Calculated properties

| Compound | Space group | System | experiment | Theory | Remark | Work function φ [eV] |
|---|---|---|---|---|---|---|
| monoclinic W2Mo5(001) surface | C2/m | 15.7 Å film | - | GGA-PBE | - | 3.83 |
| SbP | Aem2 | sheet, 2 layers | - | DFT-LDA | doubtful | 4.25 |
| tetragonal LaNiBN(001) surface | P4/nmm | 7.4 Å film | - | GGA-PBEsol | - | 2.13 |
| orthorhombic Fe2PtPd(110) surface | Pmmm | 8.7 Å film | - | vdW-DF | - | 4.81 |
| tetragonal WGeSi(100) surface | I4mm | 6.5 Å film | - | GGA-PBEsol | - | 4.94 |
| B2 ScAg | Pm-3m | (110) surface, 9.7 Å film | - | PW91 | - | 3.14 |
| rhombohedral RuCuAl4(11-20) surface | R-3m | 6.1 Å film | - | GGA-PBEsol | - | 4.42 |
| 3R-niobium diselenide | - | 2D form, 2 layers | NbSe2 (P63/mmc): work function 5.9 eV | PBE+D3(BJ) | doubtful: the result may have an error that comes from the set-up or the analysis | 5.56 |
| NaCl-type hafnium monocarbide(001) surface | - | 7.0 Å film | HfC (Fm-3m): work function 4.63 eV | GGA-PBEsol | - | 3.94 |
| NiPt | P-6m2 | (11-20) surface, 8.2 Å film | - | vdW-DF-cx | - | 5.00 |
| FeSi-type RuSi | P213 | (001) surface, 9.4 Å film | - | GGA-PBE | - | 4.50 |
| CoNiAs2 | P-3m1 | (10-10) surface, 9.4 Å film | - | GGA-PBE | - | 4.84 |
| monoclinic PdNiSi2(001) surface | P21/m | 17.5 Å film | - | GGA-PBEsol | - | 4.65 |
| CuAl3 | R-3m | (11-20) surface, 4.3 Å film | - | GGA-PBE | - | 4.44 |
| orthorhombic VIrO4(100) surface | Cmmm | 9.4 Å film | - | RPBE | - | 5.65 |
| NaCl-type scandium antimonide(001) surface | - | 14.7 Å film | - | RPBE | - | 4.13 |
| orthorhombic W2Mo(110) surface | Cmme | 6.4 Å film | - | r2SCAN meta-GGA | - | 4.35 |
| KIn4 | I4/mmm | (100) surface, 9.9 Å film | - | GGA-PBE | - | 3.48 |
| cubic WAl12(001) surface | Im-3 | 3.8 Å film | - | GGA-PBEsol | - | 4.22 |
| MoB4 | Immm | (110) surface, 10.1 Å film | - | r2SCAN meta-GGA | - | 5.10 |
| cubic HfRh3(111) surface | Pm-3m | 6.8 Å film | - | GGA-PBE | - | 4.66 |
| MoFeAl | I4mm | (100) surface, 5.7 Å film | - | GGA-PBE | doubtful | 3.90 |
| Ta2C | - | (10-10) film, about 8 Å thick, with Nb for the outermost Ta | - | GGA-PBEsol | - | 3.33 |
| tetragonal CoNiAl2(110) surface | P4/mmm | 11.9 Å film | - | DFT-LDA | - | 5.01 |
| Fe2Co | - | (010) surface slab, about 8 Å thick ({110} on the underlying cubic axes), with Ru for the outermost Fe | - | r2SCAN meta-GGA | doubtful | 4.79 |
| tetragonal ordered W0.5Mo0.5Ge0.5Si1.5(110) surface | P4mm | 9.2 Å film | - | GGA-PBE | - | 4.31 |
| marcasite iron ditelluride(010) surface | - | 15.4 Å film | - | rSCAN | doubtful | 4.91 |
| monoclinic ordered Hf0.5Ti0.5Si2(001) surface | P2/c | 12.1 Å film | - | GGA-PBEsol | - | 4.73 |
| orthorhombic TaWO4(010) surface | Cmmm | 3.5 Å film | - | GGA-PBEsol | - | 5.16 |
| MgZn4O5 | C2/m | (100) surface, 8.7 Å film | - | GGA-PBEsol | - | 4.99 |
| ordered CoGa0.5Al0.5 | - | (110) surface slab, about 8 Å thick, with Sn for the outermost Al | - | GGA-PBEsol | - | 4.62 |
| NiH | Fm-3m | (001) surface, 11.0 Å film | - | GGA-PBEsol | - | 4.93 |